First-principles data

According to DFT-HSE06, rubidium magnesium iridium chloride (RbMgIrCl6) (No. 149) has a calculated minimum direct energy gap of 3.893 eV.
At the DFT-r2SCAN level, neutral Li_i in Hg3SSe7Zn5 (No. 6) (32-atom host supercell) shows a largest displacement of a host atom of 0.199 Å.
According to vdW-DF-cx, a (010)-oriented surface of yttrium hafnium nitride (YHf5N6) (No. 12) (14.5 Å thick layer) has a calculated band-gap energy of 0.0 eV.
According to SG4, Pt2Si (P-62m) has an electronic density of states near the Fermi level (within about 0.4 eV) of 0.217 states/eV per atom.
At the SevenNet-l3i5 (machine-learned potential) level, Ba substituting for La in LaSbO4 (C2/c) (1 in 8) shows a substitutional energy of 3.6 eV.
According to DFT-HSE06, a film with its surfaces parallel to the (001) planes of Ba3Ag2Sn2 intermetallic (~8 Å thick, indexed on the ordered crystal's axes) has a calculated band-gap energy of 0.0 eV.
According to DFT-PBEsol, Ta_Nb (next to 8 Nb) in Nb9Mo7 intermetallic (No. 221) (substitution level 1/18) has an electronic density of states near the Fermi level (within about 0.4 eV) of 0.742 states/eV per atom.
At the DFT-PBEsol level, a (10-10)-oriented surface of platinum palladium telluride (Pt2PdTe6) (No. 162) (12.1 Å thick layer) shows an E_vac − E_F of 4.9 eV.
According to HISS, Au_Ni (site 4 of 4) in MnFe2Ni3 intermetallic (No. 123) (doped with 16.7% gold) has an electronic density of states near the Fermi level (within about 0.4 eV) of 0.280 states/eV per atom, a DOS spin polarization near E_F of -35.02 %, a M_tot per cell of 24.28 μB and a largest atomic spin magnetic moment of 4.112 μB.
At the r²SCAN+D3(BJ) level, an isolated sheet of tantalum tin sulfide (TaSnS4) (No. 12) (5-layer-thick film) shows an electronic density of states near the Fermi level (within about 0.2 eV) of 0.391 states/eV per atom.
At the DFT-PBEsol level, RbNaCuAs (Ama2) shows an average volume per atom of 26 Å^3/atom.
At the PBEsol+DMFT level, barium copper manganese selenide (BaCuMnSe3) (No. 63) shows a maximum dynamically screened moment of a d shell in the paramagnetic state of 4.204 μB and a maximum equal-time d-shell moment of 4.286 μB.
According to DFT-PBEsol, a (11-20)-oriented surface of sodium rhodium sulfide (NaRhS2) (No. 164) (9.0 Å thick layer) has an ionisation energy of 4.6 eV.
At the DFT-PBEsol level, a (100)-oriented surface of SrAgCu intermetallic (No. 119) (8.5 Å thick layer) shows an E_vac − E_F of 3.2 eV.
At the DFT (LDA) level, a (100)-oriented surface of BaPd2Ag4 intermetallic (No. 139) (10.5 Å thick layer) shows an E_vac − E_F of 3.5 eV.
At the DFT-PBEsol level, HfTa4Nb5 intermetallic (No. 123) (remark: without LO-TO splitting) shows a highest phonon wavenumber at q = 0 (without LO–TO splitting) of 198 1/cm.
According to r²SCAN+rVV10, Ni3Co (P63/mmc) (remark: doubtful: it includes the strain energy of another functional's geometry) has a formation energy from the elements of 0.0 eV atom⁻¹.
At the DFT-r2SCAN level, Al_In in La4RhIn intermetallic (No. 15) (substitution level 1/4) shows an electronic density of states near the Fermi level (within about 0.4 eV) of 0.953 states/eV per atom.
According to DFT-r2SCAN, titanium dioxide-II (No. 60) has a lattice parameter a of 4.546 Å, a b of 5.513 Å and a c lattice constant of 4.894 Å. In the lab, it shows a = 4.531, b = 5.501, c = 4.906 Å (powder, on the paper's own axes).
At the DFT-r2SCAN level, neutral V_Ag (next to 5 Ag, 2 Al and 5 Cu) in Ag5Cu6Al intermetallic (No. 8) (36-atom host supercell) shows an electronic density of states near the Fermi level (within about 0.4 eV) of 0.273 states/eV per atom.
At the DFT-HSE06 level, neutral V_N in zirconium niobium nitride (ZrNb5N6) (No. 155) (48-site supercell, all Δμ = 0 relative to the elemental phases) (remark: doubtful: it includes the strain energy of another functional's geometry) shows an E_form of 3.0 eV.
At the DFT-r2SCAN level, neutral V_Pb (next to 6 Se) in MgPb5S2Se4 (No. 2) (36-site supercell, all Δμ = 0 relative to the elemental phases) (remark: doubtful: it includes the strain energy of another functional's geometry) shows an E_form of 2.0 eV.
At the DFT-r2SCAN level, a GeO8Sc4(100) slab (No. 12) (15.1 Å thick layer) shows an ionisation energy of 8.2 eV.
At the DFT-HSE06 level, a CF2N2Sr2(11-20) slab (No. 164) (4.0 Å thick layer) shows a surface energy of 0.5 J/m2.